Computed values

Formula & Space group & System & observed & Theory & Remark & Result \\
\hline
α-quartz silicon(IV) oxide & - & - & - & DFT-PBE & doubtful: it includes the strain energy of another functional's geometry & relative energy vs. the Ima2 polymorph 4.53 meV per atom \\
NaSb & F-43m & - & NaSb (P21/c): formation enthalpy = -66.2 kJ/mol (at 298 K) & r²SCAN+D4 & doubtful: it includes the strain energy of another functional's geometry & formation energy per atom 0.61 eV per atom \\
thortveitite-type Mg2As2O7 & C2/m & -0.8% uniaxial strain along [100] & - & HSE06@PBE & - & theoretical minimum vertical band gap 5.160 eV \\
hcp metallic silver & - & - & - & PBE+D3(BJ) & without LO-TO splitting & ω$_{max}$(Γ) 184 cm-1 \\
GePb2 & I-4m2 & - & - & DFT (LDA) & - & elastic stiffness coefficient c$_{33}$ 58.92 GPa; elastic stiffness coefficient c$_{44}$ 25.85 GPa \\
ordered PbCd$_{1.5}$Zn$_{0.5}$Se$_3$ & No. 123 & - & - & optB88-vdW & - & theoretical VBM–CBM gap 0.00 eV \\
h-boron nitride & - & at 2 GPa & - & r²SCAN+rVV10 & doubtful & hole eff. mass (directional harmonic avg.) 0.941 m_0 \\
antifluorite dipotassium telluride & - & +1% biaxial strain in the (110) plane & - & GW (G0W0 from LDA) & - & theoretical VBM–CBM gap 3.43 eV \\
CsRbLi4Cl6 & C2/m & - & - & DFT (LDA) & - & theoretical minimum vertical band gap 4.769 eV \\
ordered In$_{0.5}$Al$_{0.5}$P$_{0.5}$Sb$_{0.375}$As$_{0.125}$ & No. 160 & +1% biaxial strain in the (0001) plane, other dimensions held & - & PET-MAD-S 1.6 (machine-learned potential) & - & E(ε) − E(0) 2.345 meV per atom; mean in-plane stress σ$_∥$ (positive = tensile) 1.383 GPa \\
yttrium triiodide & No. 12 & - & YI3 (trigonal, R-3): density = 4.62 g/cm³ & PBE+D3(BJ) & - & crystal density 4.678 g/cc; average distance from each atom to its closest neighbor 3.017 Å; lattice parameter a 7.442 Å; unit-cell parameter b 12.88 Å; c lattice constant 7.385 Å; β (conventional cell) 109.6 deg \\
R8 germanium & - & at 2.5 GPa & - & GFN1-xTB (tight binding) & - & theoretical VBM–CBM gap 0.00 eV \\